Simulation summary

Calculations on CsKLiGaF6 in F-43m with r2SCAN, of the electrons alone, at long wavelengths yield an optical refractive index of 1.491 and a birefringence of 0.000. With r2SCAN, of the electrons alone, at long wavelengths, we obtain for KSi2BO6 in I41/a an optical refractive index of 1.559 and a birefringence of 0.003. Measurements on KSi2BO6 (P212121) find a refractive index of 1.563 (at 589 nm, middle principal value, immersion). Calculations on dicalcium diphosphate in C2/m with HSE06, of the electrons alone, at long wavelengths yield an optical refractive index of 1.596 and a birefringence of 0.025. In experiments on Ca2P2O7 (phase not stated), the refractive index is 1.585 (at 589 nm). With r2SCAN, of the electrons alone, at long wavelengths, we obtain for palmierite-type barium orthovanadate an optical refractive index of 1.918 and a birefringence of 0.011. With r2SCAN, of the electrons alone, at long wavelengths, we obtain for Na5Ge(PO4)3 in R32 an optical refractive index of 1.580 and a birefringence of 0.009. With r2SCAN, of the electrons alone, at long wavelengths, we obtain for the strontium scandium tantalum oxide Sr2ScTaO6 in I4/m an optical refractive index of 2.073 and a birefringence of 0.020. Calculations on LiAsSe2 in Cc with r2SCAN, of the electrons alone yield an optical refractive index of 3.075 and a birefringence of 0.653. With r2SCAN, of the electrons alone, at long wavelengths, we obtain for SrAlSiN3 in Cc an optical refractive index of 2.136 and a birefringence of 0.070. With r2SCAN, of the electrons alone, at long wavelengths, we obtain for NbSiO3(PO4) in P21 an optical refractive index of 1.700 and a birefringence of 0.012. Calculations on GeAsSe in Pnna with r2SCAN, of the electrons alone, at long wavelengths yield an optical refractive index of 2.808 and a birefringence of 0.545. Calculations on La2BeO4 in P21/c with r2SCAN, of the electrons alone, at long wavelengths yield an optical refractive index of 2.123 and a birefringence of 0.063. With r2SCAN, of the electrons alone, we obtain for CaCN2 in R-3m an optical refractive index of 1.790 and a birefringence of 0.463. Calculations on delafossite-type copper tantalum nitride with r2SCAN, of the electrons alone, at long wavelengths yield an optical refractive index of 3.655 and a birefringence of 0.405. Calculations on pyrite-type zinc disulfide with r2SCAN, of the electrons alone, at long wavelengths yield an optical refractive index of 2.746 and a birefringence of 0.000. Calculations on magnesium chloride fluoride in P4/nmm with r2SCAN, of the electrons alone, at long wavelengths yield an optical refractive index of 1.641 and a birefringence of 0.089. Calculations on RaBaI2F2 in P4mm with r2SCAN, of the electrons alone, at long wavelengths yield an optical refractive index of 1.854 and a birefringence of 0.033. Calculations on monoclinic sodium azide with r2SCAN, of the electrons alone, at long wavelengths yield an optical refractive index of 1.528 and a birefringence of 0.417. In the lab, NaN3 (R-3m) shows a refractive index of 1.52 (along c) and a size of the birefringence of 0.36 (at 589 nm). Calculations on KLa5Ti5O18 in R3 with r2SCAN, of the electrons alone, at long wavelengths yield an optical refractive index of 2.360 and a birefringence of 0.118. Calculations on Nd2UO6 in Immm with r2SCAN, of the electrons alone, at long wavelengths yield an optical refractive index of 2.364 and a birefringence of 0.117. With r2SCAN, of the electrons alone, at long wavelengths, we obtain for ordered Cd0.5Zn0.5S2C2N2 in I-4 an optical refractive index of 1.783 and a birefringence of 0.122. With r2SCAN, of the electrons alone, at long wavelengths, we obtain for KAl(SO4)2 in R-3 an optical refractive index of 1.542 and a birefringence of 0.011. In experiments on KAl(SO4)2 (P321), the refractive index is 1.545 (at 589 nm, only one index listed). Calculations on Ac2MgSi3O10 in P-1 with r2SCAN, of the electrons alone, at long wavelengths yield an optical refractive index of 1.827 and a birefringence of 0.052. Calculations on NaCl-type thallium monobromide with r2SCAN, of the electrons alone yield an optical refractive index of 2.125 and a birefringence of 0.000. In experiments on TlBr (Pm-3m), the refractive index is 2.42 (single crystal, at 589 nm). With r2SCAN, of the electrons alone, at long wavelengths, we obtain for zirconium chloronitride in P4/nmm an optical refractive index of 2.351 and a birefringence of 0.597.